Formula, Space group, System, Functional, Remark, Result, measured
CrF6NaNi, "P4_2nm, no. 102", -, PBE+U, -, unit-cell edge length a 4.847 Å; c 9.492 Å, -
Al4CuIr, "P4/mmm, no. 123", -, SevenNet-l3i5 (machine-learned potential), -, ΔEf -0.48 eV per atom, -
LaNi2Zn, "P6_3/mmc, no. 194", under biaxial strain of -1.5% in the (10-10) plane, MACE-MPA-0 (machine-learned potential), -, energy difference ΔE with respect to the unstrained lattice 3.291 meV per atom; average in-plane stress (tensile positive) -2.156 GPa, -
CuO, P42/mmc, -, DFT-LDA, -, frequency of the lowest Γ-point optical mode (negative values denote imaginary frequencies) 175.7 cm⁻¹, -
WC-type niobium nitride, -, under 9 GPa, GGA-PBE, -, volume 10.7 A^3/atom, NbN (P-6m2) at ambient pressure: volume 10.44 Å³/atom (diffraction)
orthorhombic tridymite (SiO2), C2221, +0.75% uniaxial strain along [100], PBE+D3(BJ), -, volume 14.8 A^3/atom, unstrained SiO2 (C2221): volume 15.08 Å³/atom (diffraction)
InScN2, C2/m, -, PET-MAD-S 1.6+D3(BJ) (machine-learned potential), -, ΔEf -1.14 eV per atom, -
MgSi8Ti11, "P4/m, no. 83", -, DFT-LDA, doubtful: it includes the strain energy of another functional's geometry, ΔEf -0.74 eV per atom, -